Sr2CaCl6 (space group C2/m, #12)
functional: PBEsol+D3(BJ)
remark: doubtful: it includes the strain energy of another functional's geometry
formation energy per atom: -2.58 eV/atom

C14H12N2Se4 (space group P-1), at 2 GPa
functional: DSH
computed smallest direct gap: 1.641 eV

CaNi2As2 (space group P4/nmm, #129), -4.5% biaxial strain in the (001) plane
functional: r2SCAN
computed band gap Eg: 0.00 eV
experiment: unstrained CaNi2As2 (I4/mmm): band gap = 0 eV (a metal, no gap)

RuCu3Ga5 (space group I-4m2, #119)
functional: r2SCAN
formation energy per atom: 0.02 eV/atom

BaSrRh2O6 (space group P3m1, #156), +3.6% biaxial strain in the (0001) plane, other dimensions held
functional: r2SCAN-L
electronic DOS in a window of about ±0.2 eV centered on the Fermi energy: 0.645 states/eV per atom
strain-induced change in total energy: 15.08 meV/atom
avg. in-plane stress (+ = tension): 4.726 GPa

Ba3CaTe2Se2 (space group Cmmm, #65)
functional: HSE06
cell volume per atom: 37.7 Å^3/atom

SrAgAs (space group P63/mmc, #194)
functional: r2SCAN
formation energy per atom: -0.93 eV/atom

MnCO3 (space group P2/c), spins up-up-down
functional: r2SCAN
maximum local spin moment: 4.570 μB
energy difference ΔE with respect to the FM-initialised solution: -9.492 meV per Mn atom
experiment: MnCO3 (calcite, R-3c): ordered moment = 5 μB (for Mn)